Formula, Symmetry, System, experiment, Functional, Remark, Result
Fe3Ir, P4/mmm, "biaxially strained by +3.6% in the (001) plane, cell otherwise fixed", -, TM, doubtful, mean carrier speed at the Fermi energy 3.639 10⁵ m/s
Cd3Hg2ZnTe6, Cm, under biaxial strain of -1.5% in the (001) plane, -, DFT (r2SCAN), -, cell length a 19.68 Å; lattice parameter b 4.519 Å; c-axis lattice parameter 9.311 Å; D_calc 6.466 g/cc; average distance from each atom to its closest neighbor 2.762 Å; d_min(Zn–first shell) 2.650 Å
C14H8Se2, P21/c, -1% biaxial strain in the (100) plane, "unstrained C14H8Se2 (P21/c): volume 12.07 Å³/atom (298 K, diffraction)", HSE06+D3(BJ), -, volume per atom 11.2 Å³/atom
Ag2CdSnS2Se2, Fmm2, -, -, PET-MAD-S 1.6 (machine-learned potential), -, volume per atom 26.2 Å³/atom
K2Au2ZrTe4, P2, C222 order with 50% unlike pairs, -, B1WC, doubtful: it includes the strain energy of another functional's geometry, "E_rel (reference: C222 ordering, 100% unlike pairs) 130.3 meV per atom"
MgCd4SSe4, R3m, -, -, DFT (r2SCAN), -, heat of formation -0.90 eV/atom
In2Ga2PSb3, P3m1, under biaxial strain of -1.6% in the (0001) plane, -, DFT (PBEsol), -, strain energy 5.014 meV per atom; average of the two in-plane principal stresses (tension taken as positive) -1.694 GPa
MgAl2O4, Cmcm, +1.2% biaxial strain in the (001) plane, -, hybrid DFT (HSE06), -, computed E_gap 6.91 eV
Ga2AlAs3, Cmc21, -, -, DFT (PBEsol), -, volume per atom 23.0 Å³/atom
Mg2Hg3ZnS6, P3m1, external pressure of 0.5 GPa, -, AM05, -, harmonic average of the effective mass of holes over crystal directions 0.341 m0
Cu2Ga2STe3, P1, -, -, hybrid DFT (HSE06), -, computed E_gap 1.47 eV
Co7Ni, P-6m2, -, -, DFT (PBEsol), -, heat of formation -0.01 eV/atom
COTe, R3m, under uniaxial strain of -1% in the [11-20] direction, -, r²SCAN+D3(BJ), -, strain energy 0.071 meV per atom; uniaxial tensile stress (negative in compression) -0.082 GPa
zirconium molybdate, P-3m1, under uniaxial strain of +1% in the [11-20] direction, -, rev-vdW-DF2, doubtful: a reported test of magnetic order or of stability may not show what is said of it, strain energy -0.056 meV per atom
Ba4Sr6NiPd, Pmmm, -, -, MACE-MPA-0 (machine-learned potential), without LO-TO splitting, highest optical phonon frequency at Γ 138 cm-1
LiNCO, R-3, -, -, vdW-DF-C09, doubtful: it includes the strain energy of another functional's geometry, heat of formation -0.25 eV/atom
In3AlP2Sb2, Cm, -, -, DFT (r2SCAN), -, volume per atom 28.6 Å³/atom
In3Au2Co2Sb3, P3m1, -, -, hybrid DFT (HSE06), -, lowest q = 0 optical phonon frequency ν_opt (minus sign if imaginary) 33.04 cm-1
Ti3Cu2In3, P-62m, under biaxial strain of +1.6% in the (0001) plane, -, TM, -, D(E) averaged from about 0.2 eV below to about 0.2 eV above EF 0.762 states/eV per atom; spin polarisation near the Fermi level -26.62 %; largest atomic spin magnetic moment 0.136 Bohr magnetons
silver cobalt oxide, R-3m, -, "a = 2.873, c = 18.336 Å (3-layer polytype, powder)", DFT (PBEsol), -, D_calc 7.960 g/cc; average distance from each atom to its closest neighbor 2.074 Å; cell length a 2.801 Å; c-axis lattice parameter 18.31 Å; mean distance d_avg of the 6 nearest atoms from the Ag site 2.631 Å
HfTi2Fe3Rh3Ga3, Imm2, on the lattice of HfTi2Fe3Co3Ga3, -, DFT (r2SCAN), -, D(E) averaged from about 0.4 eV below to about 0.4 eV above EF 0.199 states/eV per atom
C4H7BrAtNS2, Cc, -, -, hybrid DFT (HSE06), -, computed direct band gap 3.579 eV; harmonic average of the effective mass of holes over crystal directions 5.724 m0
InSbSe2, R3m, -, -, hybrid DFT (HSE06), -, electron effective mass 0.22 m0
PtPdSi, Amm2, under uniaxial strain of -1.5% in the [100] direction, -, TPSS, -, D(E) averaged from about 0.2 eV below to about 0.2 eV above EF 0.207 states/eV per atom